DFT results

According to r2SCAN, MgZn5S3Se3 [Cm] has a formation energy from the elements of -1.0 eV/atom.
At the HISS level, the (110) surface plane of Mg-Nb-Ru-Al compound MgNbRuAl [F-43m] (13.3 Å film) (remark: doubtful) shows a WF of 4.3 eV.
At the HSE06 level, the Mn-Fe-Pd-Ni compound MnFe5PdNi3 [P4mm] shows a density of electronic states g(E) within roughly 0.4 eV on either side of the Fermi level of 0.379 states/eV per atom, a DOS spin polarization near EF of -41.71 % and a maximum atom-resolved spin moment of 3.920 μB.
At the HSE06 level, the (110) surface plane of Mo-Cr compound MoCr [Fd-3m] (8.5 Å film) shows a computed energy gap of 0.0 eV.
According to r2SCAN+SOC, the (10-10) surface plane of Y-Au-Zn compound Y3AuZn2 [P-3m1] (13.0 Å film) has a WF of 3.4 eV.
According to optB88-vdW, the (110) surface plane of La-Au-Cu-Ga compound LaAuCuGa2 [P4/nmm] (8.7 Å film) (remark: doubtful: it includes the strain energy of another functional's geometry) has a surface energy σ of 1.2 J m-2.
At the r2SCAN+rVV10 level, S substituting for O (site 4 of 5) in scandium aluminum titanium oxide ScAlTiO5 [Cmc21] (1 in 30) shows a computed largest gap near EF of 2.857 eV and a computed highest occupied to lowest unoccupied eigenvalue gap of 2.857 eV.
At the WC level, the (11-20) surface plane of Ti3VC2P2 [P3m1] (4.7 Å film) shows a WF of 4.1 eV.
At the r2SCAN+SOC level, a neutral Si vacancy in yttrium platinum silicide Y2Pt5Si2 [P4/mmm] (36-atom cell, from the pure elements) (remark: doubtful: it includes the strain energy of another functional's geometry) shows an E_f of 2.3 eV.
According to HSE06, Se substituting for Te in a sheet of GeTe (11.1% Se) (remark: doubtful) has a CBM depth below vacuum of 3.6 eV.
At the EAM (force field) level, the (10-10) surface plane of Au-Ag-Al compound Au3Ag3Al2 [P-62m] (18.8 Å film) shows a surface energy σ of 1.0 J m-2.
According to PBEsol, P substituting for O in melanothallite (Cu2OCl2) (1 in 6) has a ΔE_sub of 1.4 eV.
According to r2SCAN, ordered Sn0.5Si0.5O2 [P63mc] has a formation energy from the elements of -2.2 eV/atom.
According to PBEsol, the Ti-Ga compound TiGa [P-1] (remark: doubtful: it relaxed to a cell whose proportions differ from the given one's by over 8%) has a density of electronic states g(E) within roughly 0.4 eV on either side of the Fermi level of 0.776 states/eV per atom.
According to PBEsol+D3, an atomically thin sheet of ordered In0.5Ga0.5Se0.5Te0.5 [P3m1] (1 layer) (remark: doubtful) has a CBM depth below vacuum of 4.7 eV.
According to HISS, Ti substituting for Ta (6-fold site) in Zr-Ta compound ZrTa2 [P63/mmc] (1 in 24) has a density of electronic states g(E) within roughly 0.4 eV on either side of the Fermi level of 1.392 states/eV per atom.
According to PBEsol, Al substituting for Zn in lanthanum zinc carbide LaZnC [C2/m] (1 in 8) has a density of electronic states g(E) within roughly 0.4 eV on either side of the Fermi level of 0.654 states/eV per atom.
According to HISS, a neutral O vacancy (next to 1 Rh) in barium rhodium bismuth oxide Ba3Rh2BiO9 [P-3m1] (30-atom cell) has a computed largest gap near EF of 0.245 eV, a computed highest occupied to lowest unoccupied eigenvalue gap of 0.245 eV, a total spin magnetic moment of the cell of 4 μB and a maximum atom-resolved spin moment of 0.744 μB.
According to LDA, the (100) surface of RuZn3 [I4/mmm] (7.4 Å film) (remark: doubtful: it includes the strain energy of another functional's geometry) has a surface energy σ of 2.4 J m-2.
According to PBEsol, the iron boride FeB [I41/amd] has a density of electronic states g(E) within roughly 0.4 eV on either side of the Fermi level of 0.698 states/eV per atom, a DOS spin polarization near EF of -60.06 % and a maximum atom-resolved spin moment of 1.360 μB. Experiment gives FeB (Pnma) an ordered moment of 1.1 μB (for Fe, 4 K, magnetisation).
At the PBEsol level, a neutral Te vacancy (site 1 of 3) in Cd7S3SeTe3 [R3m] (42-atom cell, from the pure elements) shows an E_f of 2.0 eV.
At the PBEsol level, V substituting for Zr (8-fold site) in Zr5Ga3 [P63/mcm] (1 in 20) shows a density of electronic states g(E) within roughly 0.4 eV on either side of the Fermi level of 0.963 states/eV per atom.
At the PBEsol level, the (100) surface plane of Nb-Pt-Ga compound Nb6PtGa [I4/mmm] (11.9 Å film) shows a surface energy σ of 2.2 J m-2.
At the HSE06 level, the (101) surface plane of barium nickel oxide Ba3Ni2O6 [I4/mmm] (7.6 Å film) shows an ionization energy of 5.1 eV.